Simulation summary

With rVV10, we obtain for AuAsTe [Cm] (remark: without LO-TO splitting) a highest-frequency Γ mode without LO–TO splitting of 196 cm⁻¹.
With HSEsol, we obtain for CuAl₄GaO₈ [R3m] (remark: without LO-TO splitting) a highest-frequency Γ mode without LO–TO splitting of 817 cm⁻¹.
With DFT (LDA), we obtain for Cu₂ZnSiS₂Se₂ [Fmm2] (under 6 GPa) (remark: without LO-TO splitting) a highest-frequency Γ mode without LO–TO splitting of 498 cm⁻¹.
Calculations on AlCdPt₂In₂ [P-4m2] with PET-OMAD-S (machine-learned potential) (remark: without LO-TO splitting) yield a highest-frequency Γ mode without LO–TO splitting of 231 cm⁻¹.
Calculations on TiMo2Se6 [P3m1] (-0.5% biaxial strain in the (0001) plane) with rVV10 (remark: without LO-TO splitting) yield a highest-frequency Γ mode without LO–TO splitting of 322 cm⁻¹.
With DFT (r2SCAN), we obtain for Ti₃Ag [Pm-3n] (remark: without LO-TO splitting) a highest-frequency Γ mode without LO–TO splitting of 301 cm⁻¹.
With PET-MAD-S 1.6 (machine-learned potential), we obtain for Ir5Pt3 [P4/mmm] (at 5 GPa) (remark: without LO-TO splitting) a highest-frequency Γ mode without LO–TO splitting of 210 cm⁻¹.
With DFT-PBEsol, we obtain for ZrRuNiIn [F-43m] (remark: without LO-TO splitting) a highest-frequency Γ mode without LO–TO splitting of 196 cm⁻¹.
With DFT-PBEsol, we obtain for cubic ScN (+4.5% axial strain along [111] at fixed cross-section) (remark: without LO-TO splitting) a highest-frequency Γ mode without LO–TO splitting of 267 cm⁻¹. In experiments on ScN (Fm-3m), the highest zone-centre phonon is 340.7 cm⁻¹ (film, spectroscopic ellipsometry).
Calculations on ordered MgAsS₂Br₀.₅Cl₀.₅ [Cm] with hybrid DFT (HSE06) (remark: without LO-TO splitting) yield a highest-frequency Γ mode without LO–TO splitting of 402 cm⁻¹.
With hybrid DFT (HSE06), we obtain for Cs₃TaTe₂Po₂ [Fmm2] (remark: without LO-TO splitting) a highest-frequency Γ mode without LO–TO splitting of 220 cm⁻¹.
Calculations on TiNb₂Mn₃ [P4/mmm] (-1% [100] uniaxial strain) with DFT (r2SCAN) (remark: without LO-TO splitting) yield a highest-frequency Γ mode without LO–TO splitting of 311 cm⁻¹.